formula	space group	case	measured	theory	remark	result
ZrSi2-type HfGe2	-	neutral V_Ge defect (8-fold site), supercell of 30 atoms, under hafnium-rich conditions	-	TPSS	doubtful: it includes the strain energy of another functional's geometry	defect formation energy 0.09 eV
B2 IrAl	Pm-3m	-	-	LDA	-	average vF 4.542 10⁵ m/s
W2Mo2Se7Te	Pm	sheet, 2 layers	-	PBE+D3(BJ)	doubtful	ionization energy 5.09 eV
B2SbAs	P-4m2	Sn substituting for Sb, 1 in 8	-	PET-OMAD-S (machine-learned potential)	-	energy of substitution 0.58 eV
tetragonal TiH2	-	O_H defect, with 12.5% oxygen	-	r²SCAN	-	electronic density of states near the Fermi level (within about 0.4 eV) 0.336 states/eV per atom
β-Si3N4	-	C_N defect (site 2 of 2), 1 of 24 replaced	undoped Si3N4 (cubic spinel, Fd-3m): band gap 4.8 eV (powder, soft X-ray absorption and emission spectroscopy)	GGA-PBEsol	-	calculated largest eigenvalue gap in the neighborhood of the Fermi level 2.553 eV; calculated energy gap between occupied and unoccupied states 0.867 eV
(111)-oriented Au surface	No. 225	7.1 Å thick	Au (Fm-3m): mean surface energy 1.35 J/m² (solid-vapor interface)	PBEsol+D3(BJ)	doubtful: it includes the strain energy of another functional's geometry	surface energy σ 1.71 J/m²
(100)-oriented BaSrTiHfO6 surface	No. 82	8.5 Å thick	-	GGA-PBEsol	-	surface energy σ 1.22 J/m²
1T-SnSe2	-	-	smallest direct gap 1.62 eV (optical measurement)	r2SCAN+D3(BJ)	-	calculated min. direct gap 1.196 eV
(11-20)-oriented Ti2CN surface	No. 166	4.5 Å thick	-	LDA	doubtful: the k-mesh, or the interpolation on it, may be too coarse	electronic density of states near the Fermi level (within about 0.2 eV) 0.457 states/eV per atom
(001)-oriented Pd4Se surface	No. 114	5.6 Å thick	-	r²SCAN	-	average distance from each atom to its closest neighbor 2.404 Å; vertical distance between the film's topmost and bottommost nuclei 5.259 Å; minimum interatomic distance 2.378 Å
InGaS2	-	2D sheet	-	GGA-PBE	-	alloy formation energy referenced to the corresponding GaS and InS sheets 11.36 meV per atom
Li2InGa2As	P3m1	Ge substituting for Ga (next to 1 As, 3 In and 3 Li), 1 in 12	-	GGA-PBEsol	-	cell parameter a 4.409 Å; c-axis lattice parameter 6.821 Å; average distance from the impurity site to the 7 nearest atoms 2.726 Å; volumetric strain based on volume per atom 0.100 %
Zn5Se3Te2	No. 44	-	-	GGA-PBEsol	-	electron band mass 0.08 m_e
MgCdZn2Ge2O8	No. 44	-	-	RPBE	doubtful	directionally averaged hole effective mass (harmonic mean) 2.829 m_e
FeB-type TiSi	No. 62	In_Si defect, 1 of 16 replaced	-	GGA-PBE	-	electronic density of states near the Fermi level (within about 0.4 eV) 0.456 states/eV per atom
W3MoS7Se	P3m1	-	-	PBE+D3(BJ)	-	cell parameter a 3.168 Å; c-axis lattice parameter 24.41 Å
InGaSeTe	No. 8	2D sheet, 3 layers thick	-	optB86b-vdW	doubtful	ionization energy 5.14 eV
Zr6Co4GeSi5	Cm	neutral O interstitial, 48-atom cell, from the pure elements	-	GGA-PBE	doubtful: it includes the strain energy of another functional's geometry	defect formation energy -3.76 eV
Na2Be2O3	P21/c	(001) surface, 7.4 Å film	-	MACE-MPA-0+D3(BJ) (machine-learned potential)	-	surface energy σ 1.07 J/m²
Ni	Fm-3m	-	ordered moment 0.6 μB (fcc, for Ni, 0 K, neutron diffraction)	LDA (VWN)	-	electronic density of states near the Fermi level (within about 0.2 eV) 1.779 states/eV per atom; average vF 2.718 10⁵ m/s; spin polarization near EF -79.82 %; highest spin moment of any atom 0.640 μ_B
Ag	No. 12	neutral V_Ag defect (site 2 of 2), 27-atom supercell, elemental reference states	-	PET-OMAD-S (machine-learned potential)	-	defect formation energy 0.99 eV
Si3C2Ge	No. 119	-	-	GGA-PBE	doubtful: it includes the strain energy of another functional's geometry	formation energy 0.18 eV/atom
(11-20)-oriented GaAlAs2 surface	No. 156	4.0 Å thick	-	SevenNet-l3i5 (machine-learned potential)	-	surface energy σ 0.49 J/m²
CsK3Na4Se4	No. 215	-	-	PBEsol+D3	-	formation energy -1.10 eV/atom
(100)-oriented Ca2CuO2Cl2 surface	No. 139	9.6 Å thick	-	r²SCAN	-	electronic density of states near the Fermi level (within about 0.2 eV) 0.155 states/eV per atom
MgZn4O5	R3m	-	-	PBE+D4	doubtful: it includes the strain energy of another functional's geometry	formation energy -1.71 eV/atom
(11-20)-oriented WTiC2 surface	No. 166	4.6 Å thick	-	GGA-PBE	-	WF 4.25 eV
GaAl2Sb3	P3m1	neutral Al vacancy (site 1 of 2), 24-atom cell	-	GGA-PBEsol	-	calculated largest eigenvalue gap in the neighborhood of the Fermi level 0.397 eV; calculated energy gap between occupied and unoccupied states 0.000 eV
SiO2	I-4	(110) surface, 12.5 Å film	SiO2 (amorphous): electron affinity 0.9 eV (298 K)	PBE+D3	-	electron affinity 4.26 eV
AgBiCrMoO8	No. 82	-	-	r²SCAN	doubtful: it includes the strain energy of another functional's geometry	formation energy -1.68 eV/atom
(11-20)-oriented MgZnO2 surface	No. 156	6.5 Å thick	-	LDA	doubtful: it includes the strain energy of another functional's geometry	surface energy σ 1.54 J/m²